Simulation summary

EuAgTeF (P4/nmm); SevenNet-l3i5 (machine-learned potential) (remark: without LO-TO splitting); highest zone-center phonon: 235 cm-1
HfZrGeSe6 (P3m1); PET-OMat-S (machine-learned potential) (remark: without LO-TO splitting); highest zone-center phonon: 188 cm-1
Ti-W-Al compound TiWAl6 (C2/m); PET-OMat-S (machine-learned potential) (remark: without LO-TO splitting); highest zone-center phonon: 367 cm-1
V-Nb-Co compound V3NbCo2 (P4/mmm); SevenNet-l3i5 (machine-learned potential) (remark: without LO-TO splitting); highest zone-center phonon: 230 cm-1
ordered Hf0.5Ti0.5VSi2 (Pmmm); MACE-MPA-0 (machine-learned potential) (remark: without LO-TO splitting); highest zone-center phonon: 372 cm-1
BaCuMnSe3 (P21/m); SevenNet-0 (machine-learned potential) (remark: without LO-TO splitting); highest zone-center phonon: 185 cm-1
C4H11NO2Te (Pmn21), at 1.5 GPa; r2SCAN+D3(BJ) (remark: without LO-TO splitting); highest zone-center phonon: 3379 cm-1
Ir-Ni compound IrNi (I41/amd); SevenNet-0 (machine-learned potential) (remark: without LO-TO splitting); highest zone-center phonon: 209 cm-1
NbHfCSb (P-3m1); PET-OMAD-S (machine-learned potential) (remark: without LO-TO splitting); highest zone-center phonon: 585 cm-1
palladium silver fluoride PdAg2F5 (C2/m); SevenNet-l3i5 (machine-learned potential) (remark: without LO-TO splitting); highest zone-center phonon: 419 cm-1
U-Pt-Pb compound UPtPb (P-62m); PET-OMat-S (machine-learned potential) (remark: without LO-TO splitting); highest zone-center phonon: 134 cm-1
MnMoO4 (manganese(II) molybdate) (C2/c); rVV10 (remark: not the ground state; without LO-TO splitting); highest zone-center phonon: 810 cm-1 [expt.: MnMoO4 (C2/m): highest zone-centre phonon = 944 cm⁻¹ (powder, Raman spectroscopy)]
InPtAu6 (I4/mmm); MACE-MPA-0 (machine-learned potential) (remark: without LO-TO splitting); highest zone-center phonon: 134 cm-1
InMoIr2 (P4/mmm); GGA-PBEsol (remark: without LO-TO splitting); highest zone-center phonon: 250 cm-1
ordered Cd0.4Hg0.6S0.6Se0.4 (R-3m); MACE-MPA-0 (machine-learned potential) (remark: without LO-TO splitting); highest zone-center phonon: 211 cm-1
TiScNO2 (Imma); MACE-MPA-0 (machine-learned potential) (remark: without LO-TO splitting); highest zone-center phonon: 724 cm-1
MgMoO4 (magnesium molybdate) (I41/a); GGA-PBEsol (remark: without LO-TO splitting); highest zone-center phonon: 857 cm-1
AlAgGeSe4 (I-4); GGA-PBEsol (remark: without LO-TO splitting); highest zone-center phonon: 355 cm-1
ordered GeS0.75Te0.25 (Amm2); GGA-PBEsol (remark: without LO-TO splitting); highest zone-center phonon: 250 cm-1
rubidium lithium lanthanum chloride RbLi2LaCl6 (R-3); SevenNet-l3i5 (machine-learned potential) (remark: without LO-TO splitting); highest zone-center phonon: 274 cm-1
hafnium iron platinum antimonide Hf2FePtSb2 (I-42d); MACE-MPA-0 (machine-learned potential) (remark: without LO-TO splitting); highest zone-center phonon: 219 cm-1
Pu2SOCl2 (P-4m2); SevenNet-l3i5 (machine-learned potential) (remark: without LO-TO splitting); highest zone-center phonon: 307 cm-1
gold copper bromide AuCuBr6 (R-3); SevenNet-l3i5 (machine-learned potential) (remark: without LO-TO splitting); highest zone-center phonon: 174 cm-1
Hg5S3SeTe (R3m); SevenNet-l3i5 (machine-learned potential) (remark: without LO-TO splitting); highest zone-center phonon: 200 cm-1